Simulation summary

| Crystal | Space group | System | Functional | Remark | Volume [Å3/atom] | experiment |
|---|---|---|---|---|---|---|
| As | R-3m, no. 166 | - | r2SCAN+D3(BJ) | - | 24 | As (Cmce): volume = 22.13 Å³/atom (diffraction) |
| Sc5Sb4S | Immm, no. 71 | -2.4% uniaxial strain along [010] | r2SCAN | - | 24 | - |
| rambergite (MnS) | - | at 0.5 GPa | mBEEF | not the ground state | 22 | MnS (F-43m) at ambient pressure: volume = 21.95 Å³/atom (diffraction) |
| HfCoGa2 | Cmcm, no. 63 | - | PET-OMat-S (machine-learned potential) | - | 15 | HfCoGa2 (I4mm): volume = 15.17 Å³/atom (diffraction) |
| Sr2Au6In | Fm-3m, no. 225 | at 1.5 GPa | PET-MAD-S 1.6 (machine-learned potential) | - | 23 | - |
| face-centered cubic Rh | - | - | LDA | - | 13 | volume = 13.75 Å³/atom (diffraction) |
| NaAl2S3I | Cm, no. 8 | - | LDA | - | 25 | - |
| Fe6IrGa | R-3m, no. 166 | - | r2SCAN | - | 13 | - |
| Ta7Co6 | R-3m, no. 166 | at 1.5 GPa | r2SCAN | - | 14 | - |
| Cs6BiSbS6 | R3m | - | r2SCAN | - | 39 | - |
| CsAu | Pm-3m, no. 221 | at 8 GPa | PBEsol | - | 28 | CsAu (Pm-3m) at ambient pressure: volume = 38.71 Å³/atom (diffraction) |
| RhNiAgIn3 | Amm2 | +1% biaxial strain in the (001) plane | PBEsol | - | 17 | - |